LuRbO2 (R-3m): calculated and measured properties

### Lattice constant c
| source | value | notes |
|---|---|---|
| GGA-PBEsol | 19.31 Å | calculated |
| GGA-PBE | 19.63 Å | calculated |
| r²SCAN | 19.48 Å | calculated |
| HSE | 21.84 Å | calculated |
| lab | 19.1 Å | α-NaFeO2 type |

### Density
| source | value | notes |
|---|---|---|
| GGA-PBE | 7.223 g/cm³ | calculated |
| HSE | 7.41 g/cm³ | calculated |
| GGA-PBEsol | 7.575 g/cm³ | calculated |
| r2SCAN+rVV10 | 7.53 g/cm³ | calculated |
| r2SCANh | 7.5 g/cm³ | calculated |
| r²SCAN | 7.47 g/cm³ | calculated |
| lab | 7.6 g/cm³ | - |

### Lattice constant a
| source | value | notes |
|---|---|---|
| HSE | 3.449 Å | calculated |
| GGA-PBE | 3.444 Å | calculated |
| GGA-PBEsol | 3.391 Å | calculated |
| r²SCAN | 3.41 Å | calculated |
| lab | 3.4 Å | α-NaFeO2 type |

### Volume
| source | value | notes |
|---|---|---|
| r2SCANh | 16.19 Å³/atom | calculated |
| r2SCAN+rVV10 | 16.01 Å³/atom | calculated |
| optB88-vdW | 16.35 Å³/atom | calculated |
| PET-OMAD-S (machine-learned potential) | 18.31 Å³/atom | calculated |
| GGA-PBE | 16.72 Å³/atom | calculated |
| HSE | 16.38 Å³/atom | calculated |
| N12 | 18.37 Å³/atom | calculated |
| SevenNet-l3i5+D3(BJ) (machine-learned potential) | 16.07 Å³/atom | calculated |
| GGA-PBEsol | 18.32 Å³/atom | calculated |
| MACE-MPA-0 (machine-learned potential) | 18.64 Å³/atom | calculated |
| TM | 18.65 Å³/atom | calculated |
| PET-MAD-S 1.6+D3(BJ) (machine-learned potential) | 16.03 Å³/atom | calculated |
| r²SCAN | 16.24 Å³/atom | calculated |
| lab | 15.98 Å³/atom | diffraction |